InGaP2 (P3m1) by vdW-DF -> electron effective mass 0.04 m_e [experimental value: InGaP2 (alloy, F-43m): electron mass = 0.092 m_e (film, optically detected cyclotron resonance)]
orthorhombic perovskite BaTiO3 by GW (G0W0 from PBE) -> calculated band gap 3.72 eV [experimental value: BaTiO3 (P4mm): band gap = 3.3 eV (n-type)]
LiLaSb2 (lithium lanthanum antimonide) (P4/nmm, tetragonal), (001)-plane biaxial strain: -2.25% by DFT (PBEsol) (remark: doubtful) -> density of states within about 0.2 eV of the Fermi level 0.148 states/eV per atom
CdMgSSe (P3m1, trigonal) by MACE-MPA-0 (machine-learned potential) -> shear modulus (Hill average) 15.50 GPa, Young's modulus (Hill average) 41.85 GPa, elastic constant C11 68.77 GPa, elastic constant C12 39.46 GPa, elastic constant C13 32.03 GPa, elastic constant C33 73.26 GPa
Ba2Bi2O5 (barium bismuth oxide) (P21/c, monoclinic), (001)-plane biaxial strain: +1.2% by CHGNet 0.3.0 (machine-learned potential) -> volume 20.8 Å³/atom
Ba2LaCu2BiO7 (Pmm2, orthorhombic) by DFT (PBE) -> formation energy -1.94 eV/atom
YAl3O6 (yttrium aluminum oxide) (R3, rhombohedral), -1.2% uniaxial deformation along [0001] by DFT-LDA -> mean transverse strain 0.231 %
Ru3Ir5 intermetallic (Amm2, orthorhombic), (001)-plane biaxial strain: -1.2% by PET-OMat-S (machine-learned potential) -> volume 14.0 Å³/atom
WHfO4 (tungsten hafnium oxide) (Cmmm, orthorhombic), (001)-plane biaxial strain: -2.4% by DFT (PBE) -> calculated band gap 0.00 eV
YGa2Al3N6 (P3m1), +2% biaxial strain in the (11-20) plane by PET-OMAD-S (machine-learned potential) -> volume 12.2 Å³/atom
Pb4SeSTe2 (P4/mmm, tetragonal), under +1.5% shear between [001] and [110] by DFT (PBEsol) -> energy relative to the unstrained cell 0.206 meV/atom, shear stress 0.194 GPa
Cs2Tl2Br3F3 (R3m, rhombohedral) by DFT-LDA -> formation energy -1.87 eV/atom
Rb2AgInCl6 double perovskite (Fm-3m), -0.5% biaxial strain in the (001) plane by PET-OMat-S+D3(BJ) (machine-learned potential) -> energy relative to the unstrained cell 0.237 meV/atom, mean in-plane stress, positive in tension -0.281 GPa
RbGaO2 (rubidium gallium oxide) (Fd-3m, cubic), (001)-plane biaxial strain: +2% by DFT-LDA -> calculated band gap 2.36 eV
MgCr2O4 (I41/amd), +3% biaxial strain in the (001) plane by mBJ -> magnetic moment 0.00 μB/atom
Mg4Al6O12S (I-43m, cubic) by AM05 -> electron effective mass 0.39 m_e